| Crystal | Space group | Case | measured | Functional | Remark | Result |
|---|---|---|---|---|---|---|
| BeMgZn₂S₄ | P4̄2m, tetragonal | - | - | DFT-PBEsol | - | aggregate compressional wave velocity VP 6.092 km s⁻¹; vt (polycrystal) 3.186 km s⁻¹; θD from elastic constants 400.4 K |
| Ba3Ti2O7 | Fmm2 | -1.5% uniaxial strain along [010] | - | DFT-r2SCAN | - | mean atomic volume 14.4 Å³ per atom |
| CsRb₂LuI₆ | R3, rhombohedral | - | - | DFT-r2SCAN | - | calculated lowest direct band-gap energy E_dir 4.376 eV |
| ScAl₅N₆ | P3m1, trigonal | - | - | DFT-PBEsol | - | orientationally averaged effective hole mass (harmonic average) 1.386 m_e; Hill shear modulus 87.48 GPa; polycrystalline Young's modulus (Hill) 227.3 GPa; elastic modulus C11 337.7 GPa; elastic modulus C12 125.5 GPa |
| Pt₇Ni₂ | P3̄1m, trigonal | - | - | MEAM (force field) | without LO-TO splitting | highest phonon wavenumber at q = 0 (without LO–TO splitting) 200 1/cm |
| AgPt₃Cu₂Al₂ | Fmmm, orthorhombic | - | - | EAM (force field) | doubtful: it relaxed to a cell whose proportions differ from the given one's by over 8% | B0 179 GPa |
| Lu₂N | R3̄m, rhombohedral | - | - | DFT-r2SCAN | - | density of states within about 0.2 eV of the Fermi energy 0.580 states/eV per atom; Fermi-surface average of vF 3.835 10⁵ m/s; unscreened plasma energy averaged over polarisation directions 3.853 eV; Drude plasma frequency for light polarized in the basal plane 4.372 eV; Drude ħω_p (c-axis component) 2.509 eV; product of resistivity and electron mean free path, averaged over directions 13.74 10⁻¹⁶ Ω m² |
| BaMg₃S₄ | P6₃/mmc, hexagonal | - | - | DFT-PBEsol | - | average electron effective mass 1.01 m_e |
| SrMg₂SbBi | P3m1, trigonal | - | - | DFT-r2SCAN | without LO-TO splitting | highest phonon wavenumber at q = 0 (without LO–TO splitting) 240 1/cm |
| CaCO₃ | Imm2, orthorhombic | - | - | DSH | - | calculated E_gap 8.96 eV |
| Nb6Cu3Ag | Amm2 | - | - | r2SCAN+D3(BJ)-ATM | - | density of states within about 0.4 eV of the Fermi energy 0.571 states/eV per atom; ΔH_mix relative to Nb₃Cu₂ (I4/mmm) and Nb₃Ag₂ (I4/mmm) 18.83 meV/atom |
| ordered Rb₀.₅Li₀.₅CuBr₂ | I222, orthorhombic | - | - | DFT-HSE06 | - | enthalpy of formation -1.19 eV per atom |
| ordered TiTaSi₀.₂₅Ge₀.₇₅ | Amm2, orthorhombic | (100)-plane biaxial strain: +2.4% | - | DFT-r2SCAN | - | mean atomic volume 17.6 Å³ per atom |
| CsTlCuAgBr₃Cl | P1, triclinic | - | - | DFT-HSE06 | - | mean atomic volume 37.5 Å³ per atom |
| ZrTaZn | Imma | - | - | DFT-PBEsol | - | calculated E_gap 0.00 eV |
| Hf₃N₄ | C2/m, monoclinic | (001)-plane biaxial strain: -2.25% | unstrained Hf3N4 (I-43d): band gap = 2.05 eV (soft X-ray absorption and emission spectroscopy) | LDA (VWN) | - | calculated lowest direct band-gap energy E_dir 0.841 eV |
| Ca2GaAl | R3m | on the lattice of Ba2GaAl | - | r2SCAN+D3(BJ) | doubtful: differences from other cells or methods may come from unequal k-meshes, smearings or other settings; without LO-TO splitting | highest phonon wavenumber at q = 0 (without LO–TO splitting) 301 1/cm |
| YSn | Cmcm, orthorhombic | - | - | mBEEF | - | density of states within about 0.2 eV of the Fermi energy 0.522 states/eV per atom; Fermi-surface average of vF 4.826 10⁵ m/s |
| Li₂TaBiO₆ | R3, rhombohedral | - | - | DFT-HSE06 | - | calculated E_gap 3.08 eV |
| ordered Mg₀.₅Hg₀.₅Te | I4̄2d, tetragonal | - | - | DFT (LDA) | - | calculated E_gap 0.57 eV |
| In2Al2PAs3 | P-4m2 | +2% biaxial strain in the (110) plane | - | DFT-r2SCAN | - | E(ε) − E(0) 6.065 meV/atom; mean in-plane normal stress in the tension-positive convention 1.911 GPa |
| TiVInC | P6̄m2, hexagonal | - | - | DFT-HSE06 | - | calculated E_gap 0.00 eV |
| TaAl₃ | P6₃/mmc, hexagonal | - | TaAl3 (I4/mmm): volume = 15.75 Å³/atom (293 K, diffraction) | DFT-r2SCAN | - | mean atomic volume 15.8 Å³ per atom |
| YAgSi | P63mc | - | - | DFT (LDA) | - | calculated E_gap 0.00 eV |
| LuCo₄Au | F4̄3m, cubic | - | - | DFT-r2SCAN | - | spin polarization near the Fermi level -67.79 %; max. atomic spin moment ms 1.833 Bohr magnetons |
| wurtzite BeTe | - | under 1 GPa pressure | BeTe (F-43m) at ambient pressure: smallest direct gap = 4.1 eV (298 K) | DD-r2SCANH | - | calculated lowest direct band-gap energy E_dir 3.902 eV |
| Eu₄O₄SeS | C2/m, monoclinic | - | - | DFT-PBEsol | - | enthalpy of formation -2.69 eV per atom |
| Ba₂Ag₂S₃O | Fmmm, orthorhombic | - | - | DFT-HSE06 | - | vt (polycrystal) 2.348 km s⁻¹; θD from elastic constants 269.9 K |
| 1T-TaSe2 | P-3m1 | - | - | HSE06+D3(BJ) | - | density of states within about 0.4 eV of the Fermi energy 0.384 states/eV per atom |
| double perovskite Ca₃WO₆ | - | (100)-plane biaxial strain: +2.4% | - | HSEsol+SOC | - | calculated lowest direct band-gap energy E_dir 4.843 eV; E(ε) − E(0) 11.21 meV/atom; mean in-plane normal stress in the tension-positive convention 5.823 GPa |
| ZrSSe | Pnma, orthorhombic | - | - | DFT-PBEsol | - | Hill shear modulus 35.27 GPa; polycrystalline Young's modulus (Hill) 92.14 GPa; Poisson's ratio (Voigt–Reuss–Hill average) 0.306; aggregate compressional wave velocity VP 4.859 km s⁻¹; vt (polycrystal) 2.568 km s⁻¹ |
| Y₃AlN | Pm3̄m, cubic | - | - | DFT-r2SCAN | - | Poisson's ratio (Voigt–Reuss–Hill average) 0.193; aggregate compressional wave velocity VP 6.350 km s⁻¹; vt (polycrystal) 3.916 km s⁻¹; θD from elastic constants 461.2 K |